[HSE06] Co2RuNb (No. 123): elastic constant C13 = 185.8 GPa, elastic constant C33 = 420.5 GPa, elastic constant C44 = 188.6 GPa, Poisson's ratio (Hill average) = 0.268, longitudinal speed of sound in a polycrystal = 6.790 km/s, transverse speed of sound in a polycrystal = 3.824 km/s
[HSE06] Cd5SeTe4 (R3m), -1% biaxial strain in the (0001) plane: lattice constant a = 4.538 Å, lattice constant c = 56.55 Å, density = 5.688 g/cm³, mean distance to the nearest neighbour = 2.774 Å, shortest distance from Te to its first shell of neighbours = 2.812 Å, longest distance from Te to its first shell of neighbours = 2.842 Å
[HISS] CuBaSb (No. 63): volume = 29.4 Å³/atom
[LDA] WTiS2Te2 (No. 187), -2% uniaxial deformation along [11-20] (remark: doubtful): magnetic moment = 0.01 μB/atom
[LDA] Hg4Se3Te (No. 8): volume = 29.3 Å³/atom
[PET-OMAD-S+D3(BJ) (machine-learned potential)] TeOF2 (No. 29): volume = 15.4 Å³/atom [experimental value: TeOF2 (P21): volume = 15.07 Å³/atom (diffraction)]
[HISS] ZnAgAu2 (No. 123), at 6 gigapascals: lowest optical phonon at the zone centre (negative if imaginary) = 75.73 cm⁻¹
[MS-PBEl] PtZrSTeSe2 (No. 8) (remark: doubtful: it includes the strain energy of another functional's geometry): formation energy = -0.73 eV/atom
[r2SCAN] Ag2BeIBr3 (No. 8): formation energy = -0.78 eV/atom
[DD-r2SCANH+SOC] Ag2Cs3Cl2Br3 (No. 139), -2% uniaxial deformation along [110]: theoretical smallest direct gap = 5.635 eV
[PBEsol] KYO2 (P63/mmc): formation energy = -2.83 eV/atom
[LDA] Al3CuNi2 (No. 65): density of states within about 0.2 eV of the Fermi level = 0.269 states/eV per atom
[rSCAN] trigonal barium silicide (No. 164): density of states within about 0.2 eV of the Fermi level = 0.287 states/eV per atom, mean Fermi velocity = 5.695 10⁵ m/s
[PET-OMAD-S (machine-learned potential)] YNbN2 (P63/mmc), +1.5% biaxial strain in the (0001) plane: lowest optical phonon at the zone centre (negative if imaginary) = 116.3 cm⁻¹
[SCAN+rVV10] GaCuTeSe (No. 9) (remark: doubtful: it includes the strain energy of another functional's geometry): energy of mixing from CuGaSe2 and CuGaTe2 in the I-42d structure = 13.16 meV/atom
[r2SCAN+SOC] AlGa2Ir3 (No. 123): formation energy = -0.60 eV/atom
[r2SCAN] AgH3N3C3O3Cl (R3m) (remark: doubtful): electron effective mass = 4.25 m_e
[PBEsol] CuFe3Co (No. 10): density = 8.793 g/cm³, mean distance to the nearest neighbour = 2.444 Å, lattice constant a = 4.392 Å, lattice constant b = 2.459 Å, lattice constant c = 10.30 Å, β of the conventional cell = 100.1 °
[r2SCAN] CuRu2 (No. 139): volume = 13.0 Å³/atom
[r2SCAN] Si3C (No. 164): volume = 14.7 Å³/atom
[r2SCAN] ZrSi3CGe3 (No. 160): volume = 19.9 Å³/atom
[DD-r2SCANH] Zn3CaBa2O3S3 (No. 146), under biaxial strain of -1.5% in the (0001) plane: theoretical smallest direct gap = 4.606 eV
[MACE-MPA-0 (machine-learned potential)] CdNaPS4 (No. 82): volume = 26.9 Å³/atom
[PBEsol] SnInPdMg (No. 156): density of states within about 0.2 eV of the Fermi level = 0.357 states/eV per atom, mean Fermi velocity = 8.418 10⁵ m/s, shear modulus (Hill average) = 25.90 GPa, Young's modulus (Hill average) = 68.53 GPa, elastic constant C11 = 87.41 GPa, elastic constant C12 = 50.46 GPa